First-principles data

monoclinic CdCu4O8Zn [P2/c] / DFT-r2SCAN / a-axis lattice thermal conductivity at 300 K (r2SCAN, phonon BTE): 1.95 W m-1 K-1 / lattice thermal conductivity along the b axis at 300 K (BTE, r2SCAN): 2.55 W m-1 K-1 / c-axis κ_lat at 300 K from first-principles Boltzmann transport (r²SCAN): 2.17 W m-1 K-1 / thermal-conductivity-weighted median phonon mean free path at 300 K from r2SCAN BTE calculations: 6.0 nm / κL (avg., isotopically pure, 300 K, r2SCAN-BTE): 2.24 W m-1 K-1 / 4ph scattering rate Γ_4ph normalised by the total rate for heat-carrying modes at 300 K (BTE with r2SCAN force constants): 15.7 %
tetragonal O6Pt2Ti [P42/mnm] / DFT-r2SCAN / a-axis lattice thermal conductivity at 300 K (r2SCAN, phonon BTE): 24.93 W m-1 K-1 / lattice thermal conductivity along the b axis at 300 K (BTE, r2SCAN): 24.93 W m-1 K-1 / c-axis κ_lat at 300 K from first-principles Boltzmann transport (r²SCAN): 32.72 W m-1 K-1 / thermal-conductivity-weighted median phonon mean free path at 300 K from r2SCAN BTE calculations: 82.3 nm / κL (avg., isotopically pure, 300 K, r2SCAN-BTE): 27.83 W m-1 K-1 / 4ph scattering rate Γ_4ph normalised by the total rate for heat-carrying modes at 300 K (BTE with r2SCAN force constants): 3.6 %
CaSn2O5 [Cmcm] / DFT-r2SCAN / a-axis lattice thermal conductivity at 300 K (r2SCAN, phonon BTE): 5.13 W m-1 K-1 / lattice thermal conductivity along the b axis at 300 K (BTE, r2SCAN): 4.08 W m-1 K-1 / c-axis κ_lat at 300 K from first-principles Boltzmann transport (r²SCAN): 4.37 W m-1 K-1 / thermal-conductivity-weighted median phonon mean free path at 300 K from r2SCAN BTE calculations: 14.4 nm / κL (avg., isotopically pure, 300 K, r2SCAN-BTE): 4.56 W m-1 K-1 / 4ph scattering rate Γ_4ph normalised by the total rate for heat-carrying modes at 300 K (BTE with r2SCAN force constants): 20.9 %
triclinic La2Mo2O12TlV [P-1] / DFT-r2SCAN / a-axis lattice thermal conductivity at 300 K (r2SCAN, phonon BTE): 0.93 W m-1 K-1 / lattice thermal conductivity along the b axis at 300 K (BTE, r2SCAN): 0.88 W m-1 K-1 / c-axis κ_lat at 300 K from first-principles Boltzmann transport (r²SCAN): 0.63 W m-1 K-1 / thermal-conductivity-weighted median phonon mean free path at 300 K from r2SCAN BTE calculations: 1.4 nm / κL (avg., isotopically pure, 300 K, r2SCAN-BTE): 0.79 W m-1 K-1 / 4ph scattering rate Γ_4ph normalised by the total rate for heat-carrying modes at 300 K (BTE with r2SCAN force constants): 25.1 %
orthorhombic BLaO3 [Pnma] / DFT-r2SCAN / a-axis lattice thermal conductivity at 300 K (r2SCAN, phonon BTE): 4.08 W m-1 K-1 / lattice thermal conductivity along the b axis at 300 K (BTE, r2SCAN): 4.07 W m-1 K-1 / c-axis κ_lat at 300 K from first-principles Boltzmann transport (r²SCAN): 4.11 W m-1 K-1 / thermal-conductivity-weighted median phonon mean free path at 300 K from r2SCAN BTE calculations: 16.7 nm / κL (avg., isotopically pure, 300 K, r2SCAN-BTE): 4.48 W m-1 K-1 / 4ph scattering rate Γ_4ph normalised by the total rate for heat-carrying modes at 300 K (BTE with r2SCAN force constants): 7.0 %
GeTe2 [I-42d] / r2SCAN+rVV10 / a-axis lattice thermal conductivity at 300 K (r2SCAN, phonon BTE): 1.04 W m-1 K-1 / lattice thermal conductivity along the b axis at 300 K (BTE, r2SCAN): 1.04 W m-1 K-1 / c-axis κ_lat at 300 K from first-principles Boltzmann transport (r²SCAN): 1.77 W m-1 K-1 / thermal-conductivity-weighted median phonon mean free path at 300 K from r2SCAN BTE calculations: 15.3 nm / κL (avg., isotopically pure, 300 K, r2SCAN-BTE): 1.31 W m-1 K-1 / 4ph scattering rate Γ_4ph normalised by the total rate for heat-carrying modes at 300 K (BTE with r2SCAN force constants): 13.4 %
MgAl4SiP6 [P21] / DFT-r2SCAN / a-axis lattice thermal conductivity at 300 K (r2SCAN, phonon BTE): 39.04 W m-1 K-1 / lattice thermal conductivity along the b axis at 300 K (BTE, r2SCAN): 42.36 W m-1 K-1 / c-axis κ_lat at 300 K from first-principles Boltzmann transport (r²SCAN): 39.44 W m-1 K-1 / thermal-conductivity-weighted median phonon mean free path at 300 K from r2SCAN BTE calculations: 325.8 nm / κL (avg., isotopically pure, 300 K, r2SCAN-BTE): 40.35 W m-1 K-1 / 4ph scattering rate Γ_4ph normalised by the total rate for heat-carrying modes at 300 K (BTE with r2SCAN force constants): 6.6 %
monoclinic O2W [P21/c] / DFT-r2SCAN (remark: without scattering by electrons) / a-axis lattice thermal conductivity at 300 K (r2SCAN, phonon BTE): 52.55 W m-1 K-1 / lattice thermal conductivity along the b axis at 300 K (BTE, r2SCAN): 49.79 W m-1 K-1 / c-axis κ_lat at 300 K from first-principles Boltzmann transport (r²SCAN): 53.46 W m-1 K-1 / κL (avg., isotopically pure, 300 K, r2SCAN-BTE): 51.34 W m-1 K-1 / maximum directional lattice thermal conductivity at 300 K from the Boltzmann transport equation with r2SCAN: 54.97 W m-1 K-1
monoclinic MoN3Y [C2/c] / DFT-r2SCAN / a-axis lattice thermal conductivity at 300 K (r2SCAN, phonon BTE): 5.24 W m-1 K-1 / lattice thermal conductivity along the b axis at 300 K (BTE, r2SCAN): 4.22 W m-1 K-1 / c-axis κ_lat at 300 K from first-principles Boltzmann transport (r²SCAN): 8.33 W m-1 K-1 / thermal-conductivity-weighted median phonon mean free path at 300 K from r2SCAN BTE calculations: 30.4 nm / κL (avg., isotopically pure, 300 K, r2SCAN-BTE): 6.06 W m-1 K-1 / 4ph scattering rate Γ_4ph normalised by the total rate for heat-carrying modes at 300 K (BTE with r2SCAN force constants): 4.9 %
CdZnSn2Sb4 [I-4] / r2SCAN+rVV10 (remark: without scattering by electrons) / a-axis lattice thermal conductivity at 300 K (r2SCAN, phonon BTE): 7.29 W m-1 K-1 / lattice thermal conductivity along the b axis at 300 K (BTE, r2SCAN): 7.29 W m-1 K-1 / c-axis κ_lat at 300 K from first-principles Boltzmann transport (r²SCAN): 7.00 W m-1 K-1 / κL (avg., isotopically pure, 300 K, r2SCAN-BTE): 7.29 W m-1 K-1 / maximum directional lattice thermal conductivity at 300 K from the Boltzmann transport equation with r2SCAN: 7.29 W m-1 K-1
cubic NiS2 / DFT-r2SCAN (remark: without scattering by spins) / a-axis lattice thermal conductivity at 300 K (r2SCAN, phonon BTE): 10.67 W m-1 K-1 / lattice thermal conductivity along the b axis at 300 K (BTE, r2SCAN): 10.67 W m-1 K-1 / c-axis κ_lat at 300 K from first-principles Boltzmann transport (r²SCAN): 10.67 W m-1 K-1 / κL (avg., isotopically pure, 300 K, r2SCAN-BTE): 11.03 W m-1 K-1 / maximum directional lattice thermal conductivity at 300 K from the Boltzmann transport equation with r2SCAN: 10.67 W m-1 K-1; vs observed: thermal conductivity = 6.7 W/(m K) (polycrystal, 300 K, PPMS thermal transport option)
orthorhombic Nb2O4Sr [Pbcm] / DFT-r2SCAN / a-axis lattice thermal conductivity at 300 K (r2SCAN, phonon BTE): 28.88 W m-1 K-1 / lattice thermal conductivity along the b axis at 300 K (BTE, r2SCAN): 8.75 W m-1 K-1 / c-axis κ_lat at 300 K from first-principles Boltzmann transport (r²SCAN): 25.36 W m-1 K-1 / thermal-conductivity-weighted median phonon mean free path at 300 K from r2SCAN BTE calculations: 35.0 nm / κL (avg., isotopically pure, 300 K, r2SCAN-BTE): 21.36 W m-1 K-1 / 4ph scattering rate Γ_4ph normalised by the total rate for heat-carrying modes at 300 K (BTE with r2SCAN force constants): 2.7 %
cubic Be3Te4Zn [P-43m] / DFT-r2SCAN / a-axis lattice thermal conductivity at 300 K (r2SCAN, phonon BTE): 24.36 W m-1 K-1 / lattice thermal conductivity along the b axis at 300 K (BTE, r2SCAN): 24.36 W m-1 K-1 / c-axis κ_lat at 300 K from first-principles Boltzmann transport (r²SCAN): 24.36 W m-1 K-1 / thermal-conductivity-weighted median phonon mean free path at 300 K from r2SCAN BTE calculations: 140.9 nm / κL (avg., isotopically pure, 300 K, r2SCAN-BTE): 27.52 W m-1 K-1 / 4ph scattering rate Γ_4ph normalised by the total rate for heat-carrying modes at 300 K (BTE with r2SCAN force constants): 7.6 %
monoclinic Ag3AuGa4Te8 [Pc] / r2SCAN+rVV10 / a-axis lattice thermal conductivity at 300 K (r2SCAN, phonon BTE): 0.45 W m-1 K-1 / lattice thermal conductivity along the b axis at 300 K (BTE, r2SCAN): 0.38 W m-1 K-1 / c-axis κ_lat at 300 K from first-principles Boltzmann transport (r²SCAN): 0.37 W m-1 K-1 / thermal-conductivity-weighted median phonon mean free path at 300 K from r2SCAN BTE calculations: 5.4 nm / κL (avg., isotopically pure, 300 K, r2SCAN-BTE): 0.40 W m-1 K-1 / 4ph scattering rate Γ_4ph normalised by the total rate for heat-carrying modes at 300 K (BTE with r2SCAN force constants): 26.1 %
orthorhombic Be4MgSe5 [Cmc21] / r2SCAN+rVV10 / a-axis lattice thermal conductivity at 300 K (r2SCAN, phonon BTE): 16.44 W m-1 K-1 / lattice thermal conductivity along the b axis at 300 K (BTE, r2SCAN): 22.14 W m-1 K-1 / c-axis κ_lat at 300 K from first-principles Boltzmann transport (r²SCAN): 25.39 W m-1 K-1 / thermal-conductivity-weighted median phonon mean free path at 300 K from r2SCAN BTE calculations: 199.9 nm / κL (avg., isotopically pure, 300 K, r2SCAN-BTE): 25.06 W m-1 K-1 / 4ph scattering rate Γ_4ph normalised by the total rate for heat-carrying modes at 300 K (BTE with r2SCAN force constants): 6.6 %
Cs3BiTe3 [Pnma] / r2SCAN+rVV10 / a-axis lattice thermal conductivity at 300 K (r2SCAN, phonon BTE): 0.22 W m-1 K-1 / lattice thermal conductivity along the b axis at 300 K (BTE, r2SCAN): 0.27 W m-1 K-1 / c-axis κ_lat at 300 K from first-principles Boltzmann transport (r²SCAN): 0.25 W m-1 K-1 / thermal-conductivity-weighted median phonon mean free path at 300 K from r2SCAN BTE calculations: 12.4 nm / κL (avg., isotopically pure, 300 K, r2SCAN-BTE): 0.24 W m-1 K-1 / 4ph scattering rate Γ_4ph normalised by the total rate for heat-carrying modes at 300 K (BTE with r2SCAN force constants): 11.0 %
monoclinic Sb2Zn [C2/c] / DFT-r2SCAN (remark: without scattering by electrons) / a-axis lattice thermal conductivity at 300 K (r2SCAN, phonon BTE): 9.64 W m-1 K-1 / lattice thermal conductivity along the b axis at 300 K (BTE, r2SCAN): 9.17 W m-1 K-1 / c-axis κ_lat at 300 K from first-principles Boltzmann transport (r²SCAN): 8.57 W m-1 K-1 / κL (avg., isotopically pure, 300 K, r2SCAN-BTE): 9.24 W m-1 K-1 / maximum directional lattice thermal conductivity at 300 K from the Boltzmann transport equation with r2SCAN: 9.66 W m-1 K-1
monoclinic Be3S2Se [Cc] / DFT-r2SCAN / a-axis lattice thermal conductivity at 300 K (r2SCAN, phonon BTE): 55.26 W m-1 K-1 / lattice thermal conductivity along the b axis at 300 K (BTE, r2SCAN): 49.75 W m-1 K-1 / c-axis κ_lat at 300 K from first-principles Boltzmann transport (r²SCAN): 56.81 W m-1 K-1 / thermal-conductivity-weighted median phonon mean free path at 300 K from r2SCAN BTE calculations: 311.6 nm / κL (avg., isotopically pure, 300 K, r2SCAN-BTE): 62.50 W m-1 K-1 / 4ph scattering rate Γ_4ph normalised by the total rate for heat-carrying modes at 300 K (BTE with r2SCAN force constants): 3.1 %
orthorhombic GeN2Zn [Pna21] / DFT-r2SCAN / a-axis lattice thermal conductivity at 300 K (r2SCAN, phonon BTE): 55.05 W m-1 K-1 / lattice thermal conductivity along the b axis at 300 K (BTE, r2SCAN): 52.36 W m-1 K-1 / c-axis κ_lat at 300 K from first-principles Boltzmann transport (r²SCAN): 65.48 W m-1 K-1 / thermal-conductivity-weighted median phonon mean free path at 300 K from r2SCAN BTE calculations: 490.2 nm / κL (avg., isotopically pure, 300 K, r2SCAN-BTE): 62.29 W m-1 K-1 / 4ph scattering rate Γ_4ph normalised by the total rate for heat-carrying modes at 300 K (BTE with r2SCAN force constants): 3.7 %
tetragonal AlO4Sb [I41md] / DFT-r2SCAN / a-axis lattice thermal conductivity at 300 K (r2SCAN, phonon BTE): 28.42 W m-1 K-1 / lattice thermal conductivity along the b axis at 300 K (BTE, r2SCAN): 28.42 W m-1 K-1 / c-axis κ_lat at 300 K from first-principles Boltzmann transport (r²SCAN): 31.66 W m-1 K-1 / thermal-conductivity-weighted median phonon mean free path at 300 K from r2SCAN BTE calculations: 84.6 nm / κL (avg., isotopically pure, 300 K, r2SCAN-BTE): 29.72 W m-1 K-1 / 4ph scattering rate Γ_4ph normalised by the total rate for heat-carrying modes at 300 K (BTE with r2SCAN force constants): 2.0 %
monoclinic GeSnTe2 [Pm] / r2SCAN+rVV10 / a-axis lattice thermal conductivity at 300 K (r2SCAN, phonon BTE): 2.19 W m-1 K-1 / lattice thermal conductivity along the b axis at 300 K (BTE, r2SCAN): 2.93 W m-1 K-1 / c-axis κ_lat at 300 K from first-principles Boltzmann transport (r²SCAN): 2.19 W m-1 K-1 / thermal-conductivity-weighted median phonon mean free path at 300 K from r2SCAN BTE calculations: 8.8 nm / κL (avg., isotopically pure, 300 K, r2SCAN-BTE): 2.47 W m-1 K-1 / 4ph scattering rate Γ_4ph normalised by the total rate for heat-carrying modes at 300 K (BTE with r2SCAN force constants): 13.1 %
monoclinic Ag2O3Pd [C2/m] / DFT-r2SCAN / a-axis lattice thermal conductivity at 300 K (r2SCAN, phonon BTE): 2.12 W m-1 K-1 / lattice thermal conductivity along the b axis at 300 K (BTE, r2SCAN): 6.25 W m-1 K-1 / c-axis κ_lat at 300 K from first-principles Boltzmann transport (r²SCAN): 2.41 W m-1 K-1 / thermal-conductivity-weighted median phonon mean free path at 300 K from r2SCAN BTE calculations: 6.5 nm / κL (avg., isotopically pure, 300 K, r2SCAN-BTE): 3.62 W m-1 K-1 / 4ph scattering rate Γ_4ph normalised by the total rate for heat-carrying modes at 300 K (BTE with r2SCAN force constants): 14.7 %
monoclinic As7GeSi8 [P2/m] / DFT-r2SCAN / a-axis lattice thermal conductivity at 300 K (r2SCAN, phonon BTE): 14.80 W m-1 K-1 / lattice thermal conductivity along the b axis at 300 K (BTE, r2SCAN): 52.17 W m-1 K-1 / c-axis κ_lat at 300 K from first-principles Boltzmann transport (r²SCAN): 19.49 W m-1 K-1 / thermal-conductivity-weighted median phonon mean free path at 300 K from r2SCAN BTE calculations: 306.5 nm / κL (avg., isotopically pure, 300 K, r2SCAN-BTE): 25.56 W m-1 K-1 / 4ph scattering rate Γ_4ph normalised by the total rate for heat-carrying modes at 300 K (BTE with r2SCAN force constants): 6.0 %
monoclinic CdCu2P8 [C2/c] / r2SCAN+rVV10 (remark: without scattering by electrons; metallic, and in good metals electrons carry most of the heat; the lattice part leaves out scattering by electrons, so may be too high) / a-axis lattice thermal conductivity at 300 K (r2SCAN, phonon BTE): 1.25 W m-1 K-1 / lattice thermal conductivity along the b axis at 300 K (BTE, r2SCAN): 0.91 W m-1 K-1 / c-axis κ_lat at 300 K from first-principles Boltzmann transport (r²SCAN): 0.99 W m-1 K-1 / κL (avg., isotopically pure, 300 K, r2SCAN-BTE): 1.02 W m-1 K-1 / maximum directional lattice thermal conductivity at 300 K from the Boltzmann transport equation with r2SCAN: 1.30 W m-1 K-1
orthorhombic AgBa4Ca2Hf8NdO24 [Pmm2] / DFT-r2SCAN / a-axis lattice thermal conductivity at 300 K (r2SCAN, phonon BTE): 1.97 W m-1 K-1 / lattice thermal conductivity along the b axis at 300 K (BTE, r2SCAN): 2.03 W m-1 K-1 / c-axis κ_lat at 300 K from first-principles Boltzmann transport (r²SCAN): 2.07 W m-1 K-1 / thermal-conductivity-weighted median phonon mean free path at 300 K from r2SCAN BTE calculations: 19.9 nm / κL (avg., isotopically pure, 300 K, r2SCAN-BTE): 2.04 W m-1 K-1 / 4ph scattering rate Γ_4ph normalised by the total rate for heat-carrying modes at 300 K (BTE with r2SCAN force constants): 13.4 %
orthorhombic BBe2CuS4 [Pnma] / r2SCAN+rVV10 / a-axis lattice thermal conductivity at 300 K (r2SCAN, phonon BTE): 3.64 W m-1 K-1 / lattice thermal conductivity along the b axis at 300 K (BTE, r2SCAN): 5.42 W m-1 K-1 / c-axis κ_lat at 300 K from first-principles Boltzmann transport (r²SCAN): 4.03 W m-1 K-1 / thermal-conductivity-weighted median phonon mean free path at 300 K from r2SCAN BTE calculations: 39.7 nm / κL (avg., isotopically pure, 300 K, r2SCAN-BTE): 4.46 W m-1 K-1 / 4ph scattering rate Γ_4ph normalised by the total rate for heat-carrying modes at 300 K (BTE with r2SCAN force constants): 9.4 %
ferroelectric LiNbO3 [R3c] / DFT-r2SCAN / a-axis lattice thermal conductivity at 300 K (r2SCAN, phonon BTE): 4.12 W m-1 K-1 / lattice thermal conductivity along the b axis at 300 K (BTE, r2SCAN): 4.12 W m-1 K-1 / c-axis κ_lat at 300 K from first-principles Boltzmann transport (r²SCAN): 5.52 W m-1 K-1 / thermal-conductivity-weighted median phonon mean free path at 300 K from r2SCAN BTE calculations: 13.6 nm / κL (avg., isotopically pure, 300 K, r2SCAN-BTE): 4.60 W m-1 K-1 / 4ph scattering rate Γ_4ph normalised by the total rate for heat-carrying modes at 300 K (BTE with r2SCAN force constants): 8.0 %; vs observed: thermal conductivity = 4.5 W/(m K) (single crystal, in the basal plane, 300 K), thermal conductivity = 4.4 W/(m K) (single crystal, along c, 300 K)
orthorhombic Gd2O5Zr [Cmcm] / DFT-r2SCAN (remark: without scattering by spins) / a-axis lattice thermal conductivity at 300 K (r2SCAN, phonon BTE): 9.78 W m-1 K-1 / lattice thermal conductivity along the b axis at 300 K (BTE, r2SCAN): 6.52 W m-1 K-1 / c-axis κ_lat at 300 K from first-principles Boltzmann transport (r²SCAN): 10.86 W m-1 K-1 / κL (avg., isotopically pure, 300 K, r2SCAN-BTE): 9.10 W m-1 K-1 / maximum directional lattice thermal conductivity at 300 K from the Boltzmann transport equation with r2SCAN: 10.86 W m-1 K-1
SnSb2Te4 [R3m] / r2SCAN+rVV10 (remark: without scattering by electrons; metallic, and in good metals electrons carry most of the heat; the lattice part leaves out scattering by electrons, so may be too high) / a-axis lattice thermal conductivity at 300 K (r2SCAN, phonon BTE): 1.59 W m-1 K-1 / lattice thermal conductivity along the b axis at 300 K (BTE, r2SCAN): 1.59 W m-1 K-1 / c-axis κ_lat at 300 K from first-principles Boltzmann transport (r²SCAN): 0.47 W m-1 K-1 / κL (avg., isotopically pure, 300 K, r2SCAN-BTE): 1.22 W m-1 K-1 / maximum directional lattice thermal conductivity at 300 K from the Boltzmann transport equation with r2SCAN: 1.59 W m-1 K-1; vs observed: SnSb2Te4 (R-3m): thermal conductivity = 0.56 W/(m K) (320 K, less the electrons' part)
orthorhombic N2SiZn / DFT-r2SCAN / a-axis lattice thermal conductivity at 300 K (r2SCAN, phonon BTE): 50.73 W m-1 K-1 / lattice thermal conductivity along the b axis at 300 K (BTE, r2SCAN): 52.18 W m-1 K-1 / c-axis κ_lat at 300 K from first-principles Boltzmann transport (r²SCAN): 60.24 W m-1 K-1 / thermal-conductivity-weighted median phonon mean free path at 300 K from r2SCAN BTE calculations: 701.4 nm / κL (avg., isotopically pure, 300 K, r2SCAN-BTE): 56.23 W m-1 K-1 / 4ph scattering rate Γ_4ph normalised by the total rate for heat-carrying modes at 300 K (BTE with r2SCAN force constants): 3.6 %
LiMoO2 [P-1] / DFT-r2SCAN / a-axis lattice thermal conductivity at 300 K (r2SCAN, phonon BTE): 6.98 W m-1 K-1 / lattice thermal conductivity along the b axis at 300 K (BTE, r2SCAN): 6.25 W m-1 K-1 / c-axis κ_lat at 300 K from first-principles Boltzmann transport (r²SCAN): 3.16 W m-1 K-1 / thermal-conductivity-weighted median phonon mean free path at 300 K from r2SCAN BTE calculations: 21.9 nm / κL (avg., isotopically pure, 300 K, r2SCAN-BTE): 5.26 W m-1 K-1 / 4ph scattering rate Γ_4ph normalised by the total rate for heat-carrying modes at 300 K (BTE with r2SCAN force constants): 22.0 %
alpha-O4SnW / DFT-r2SCAN / a-axis lattice thermal conductivity at 300 K (r2SCAN, phonon BTE): 1.90 W m-1 K-1 / lattice thermal conductivity along the b axis at 300 K (BTE, r2SCAN): 1.64 W m-1 K-1 / c-axis κ_lat at 300 K from first-principles Boltzmann transport (r²SCAN): 1.62 W m-1 K-1 / thermal-conductivity-weighted median phonon mean free path at 300 K from r2SCAN BTE calculations: 1.6 nm / κL (avg., isotopically pure, 300 K, r2SCAN-BTE): 1.73 W m-1 K-1 / 4ph scattering rate Γ_4ph normalised by the total rate for heat-carrying modes at 300 K (BTE with r2SCAN force constants): 20.0 %